Simulation summary

[r2SCAN+SOC] Ta2PtAg3 (R-3m): formation energy per atom = 0.44 eV per atom
[PET-MAD-S 1.6 (machine-learned potential)] Ti5AgAl4 (P4/mmm): Voigt–Reuss–Hill shear modulus = 62.87 GPa, Young's modulus E in the Hill approximation = 158.6 GPa, C11 = 198.1 GPa, C12 = 48.54 GPa, C13 = 89.32 GPa, C33 = 148.8 GPa
[PBEsol] InSn (P4/mmm): atomic volume = 26.1 Å³/atom
[HSE06] Cs2TeBr4I2 (I4/mmm): atomic volume = 42.4 Å³/atom
[rev-vdW-DF2] Ba2Ca2SiGeS8 (Pm): atomic volume = 24.9 Å³/atom
[vdW-DF2] CsK2I3 (P-3m1): bulk elastic modulus = 12 GPa
[HSE12s] Ir5Pt (Cmmm): Debye temperature from elastic constants = 427.0 K
[PBEsol] Sc3ZrSn2 (P-4m2): lowest optical phonon frequency at Γ (imaginary shown as negative) = 82.51 cm⁻¹, phonon-limited in-plane resistivity ρ_ab at 300 K = 58.09 μΩ cm, c-axis ρ_e-ph at 300 K = 133.8 μΩ cm, dimensionless electron–phonon coupling λ_el-ph = 0.402, electron mean free path at 300 K = 3.667 nm
[r2SCAN] Be2PN3 (Cmc21) (remark: without LO-TO splitting): top zone-centre optical mode = 1024 cm⁻¹
[r2SCAN] MgZn3O4 (P-43m), at 2 GPa: length of lattice vector a = 4.539 Å, mass density = 5.052 g/cc, mean NN distance = 1.958 Å, minimum distance from O to its nearest neighbors = 1.951 Å, maximum first-shell bond length around oxygen = 1.970 Å, relative volume variation = -1.324 %
[PBEsol+D3(BJ)] Ag4Cu4BiSb3 (P-43m) (remark: doubtful: it includes the strain energy of another functional's geometry): formation energy referenced to the F-43m phases of AgCuSb and AgCuBi = 1.151 meV/atom
[WC] AgIn2AlF6 (Fm-3m): calculated lowest direct bandgap = 2.927 eV
[r2SCAN] Zr2Zn3Si (Pmm2) (remark: without LO-TO splitting): top zone-centre optical mode = 353 cm⁻¹
[PBEsol] Nb2WMo2 (I4/mmm) (remark: without LO-TO splitting): top zone-centre optical mode = 252 cm⁻¹
[MACE-MPA-0 (machine-learned potential)] Nb3Mo4Cu (I4/mmm): bulk elastic modulus = 215 GPa
[r2SCAN] LaIrIn5 (P4/mmm): formation energy per atom = -0.53 eV per atom
[r2SCAN+rVV10] NbWSe2Te2 (P-6m2): average DOS within approximately ±0.2 eV of the Fermi level = 0.698 states/eV per atom
[LDA] Sc2VZnN (P4/mmm) (remark: doubtful: it includes the strain energy of another functional's geometry): formation energy per atom = -0.95 eV per atom
[HSE06] Ti6O (P-31m), ε_[0001] = +2.4%, uniaxial: lowest optical phonon frequency at Γ (imaginary shown as negative) = 168.8 cm⁻¹
[r2SCAN] Ge3Si6C (Cm), ε_[001] = -3%, uniaxial: energy difference ΔE with respect to the unstrained lattice = 11.36 meV/atom, σ (uniaxial, tension positive) = -6.460 GPa
[r2SCAN+rVV10+SOC] CaRh2TlGe (I4mm), pressurized to 5 GPa: average DOS within approximately ±0.2 eV of the Fermi level = 0.383 states/eV per atom
[HISS] SnCl2 (C2/m): calculated lowest direct bandgap = 3.508 eV; vs observed: SnCl2 (Pnma): band gap = 3.9 eV
[r2SCAN+D3(BJ)-ATM] CsInRuH6 (P312) (remark: without LO-TO splitting): top zone-centre optical mode = 1948 cm⁻¹
[HSE06] OsRuFe2P8 (C2/m), ε_[001] = +1%, uniaxial: calculated lowest direct bandgap = 1.528 eV, energy difference ΔE with respect to the unstrained lattice = 2.007 meV/atom, σ (uniaxial, tension positive) = 4.764 GPa
[DD-r2SCANH] 2H-ScCuO2 (P63/mmc), -2% uniaxial strain along [0001]: calculated lowest direct bandgap = 4.152 eV; vs observed: unstrained ScCuO2 (3-layer polytype, R-3m): optical gap = 3.88 eV (powder, UV-vis absorption spectra)
[PBEsol+SOC] PdPt5Cu2 (I4/mmm): average DOS within approximately ±0.2 eV of the Fermi level = 0.950 states/eV per atom
[HSEsol] VIr (Pm-3m): calculated energy band gap = 0.00 eV
[HSE06] chalcopyrite ZnSiN2: calculated lowest direct bandgap = 4.764 eV, hole effective mass (harmonic mean over directions) = 1.118 m0
[optB88-vdW] Ba4Zn (I4/m): average DOS within approximately ±0.2 eV of the Fermi level = 1.174 states/eV per atom
[r2SCAN] KGeSb (P3m1): formation energy per atom = -0.33 eV per atom
[MACE-MPA-0 (machine-learned potential)] Pd7Ir (Fm-3m): speed of sound (longitudinal, polycrystalline) = 4.491 km/s, polycrystalline shear wave velocity = 2.233 km/s, Debye temperature from elastic constants = 301.5 K
[r2SCAN] CaMg2Hg2 (I4/mmm): lowest optical phonon frequency at Γ (imaginary shown as negative) = 51.04 cm⁻¹